Simulation summary

formula; space group; system; functional; remark; result; lab value
tetragonal W₅Mn₃; P4/mmm, No. 123; -; PET-OMat-S (machine-learned potential); -; "elastic stiffness coefficient c44 75.83 GPa; Hill-averaged Poisson ratio 0.367; speed of sound (longitudinal, polycrystalline) 4.276 km/s; S-wave velocity of the polycrystalline material 1.962 km/s; θD from elastic constants 270.9 K"; -
monoclinic CaSeF; C2/m, No. 12; -; HSEsol+SOC; -; V/N 20.8 Å3/atom; -
tetragonal LaTeSe₂O; P4/nmm, No. 129; (001) plane strained biaxially by +2.25%, remaining dimensions unchanged; DFT-PBEsol; doubtful; strain-induced change in total energy 13.41 meV/atom; -
cubic Ru₅Ni₃; Im3̄m, No. 229; -; HISS; -; calculated bandgap energy 0.00 eV; -
tetragonal PtF₂; P4₂/mnm, No. 136; -; DFT-r2SCAN; doubtful: a missing or small moment may come from starting with too little spin, or none; mean density of states in a window of roughly ±0.2 eV centred on EF 0.761 states/eV per atom; -
rhombohedral BaB₂HfO₆; R3̄, No. 148; -; DFT (LDA); -; V/N 12.5 Å3/atom; BaB2HfO6 (R3c): volume 13.00 Å³/atom (295 K, diffraction)
cubic Lu₂Sn₂O₇; Fd3̄m, No. 227; 4 GPa; DFT-HSE06; -; calculated minimum direct band gap 4.529 eV; -
2H-WTe₂; P6₃/mmc, No. 194; 1 GPa; rev-vdW-DF2; doubtful: two programs disagree under rev-vdW-DF2; direction-averaged hole mass mh (harmonic mean) 0.457 m₀; -
A15 Cr₃Ge; -; -; mBEEF; -; V/N 11.4 Å3/atom; -
hexagonal LaSb; P6₃/mmc, No. 194; -; DFT-r2SCAN; -; "mean density of states in a window of roughly ±0.2 eV centred on EF 0.094 states/eV per atom; total energy with respect to the P4/mmm structure -175.9 meV/atom"; -
orthorhombic ZnFeO₂; Pmmm, No. 47; -; DFT-PBEsol; -; bulk modulus K 184 GPa; -
cubic NbNi₂Si; Fm3̄m, No. 225; -; DFT-PBEsol; -; formation enthalpy -0.41 eV per atom; -
trigonal ZrTiSe₂Te₂; P3̄m1, No. 164; -; rev-vdW-DF2; -; formation enthalpy -0.98 eV per atom; -
tetragonal CS₂; P4₂/mnm, No. 136; -; r²SCAN+D3(BJ); -; V/N 26.6 Å3/atom; -
tetragonal Ti₃RuRh₂; P4/mmm, No. 123; -; DFT (LDA); -; mean density of states in a window of roughly ±0.2 eV centred on EF 0.998 states/eV per atom; -
monoclinic HfNiSi₃; P2/m, No. 10; -; HLE17; -; calculated bandgap energy 0.00 eV; -
triclinic SrC₂; P1̄, No. 2; initial space group P1̄, form 2; MACE-MPA-0+D3(BJ) (machine-learned potential); -; formation enthalpy -0.04 eV per atom; SrC2 (tetragonal, I4/mmm): formation enthalpy -84.5 kJ/mol (298 K)
monoclinic SrPdP₆; C2/m, No. 12; -; PET-OMat-S (machine-learned potential); -; "Hill shear modulus 20.04 GPa; VRH-averaged elastic modulus E 51.40 GPa; Hill-averaged Poisson ratio 0.282; speed of sound (longitudinal, polycrystalline) 4.322 km/s; S-wave velocity of the polycrystalline material 2.380 km/s; θD from elastic constants 280.6 K"; -
Zr6NiSe2; P-62m; -; optPBE-vdW; -; formation enthalpy -0.72 eV per atom; -
Rb3OsSe4; I4/mmm; -; SCAN+rVV10; -; net magnetization 0.17 μ_B/atom; -
In2Ga5; R-3m; -; DFT-PBEsol; doubtful; mean density of states in a window of roughly ±0.2 eV centred on EF 0.442 states/eV per atom; -
InAlBP3; Imm2; -; MACE-MPA-0 (machine-learned potential); without LO-TO splitting; maximum zone-center phonon frequency (no LO-TO splitting) 463 cm^-1; -
rhombohedral InAl₃BSb₅; R3m, No. 160; -; r²SCAN+rVV10; doubtful: it includes the strain energy of another functional's geometry; formation enthalpy 0.03 eV per atom; -
Ba6Ni5O15; R32; -; DFT-r2SCAN; -; maximum site-projected spin moment 1.642 Bohr magnetons; -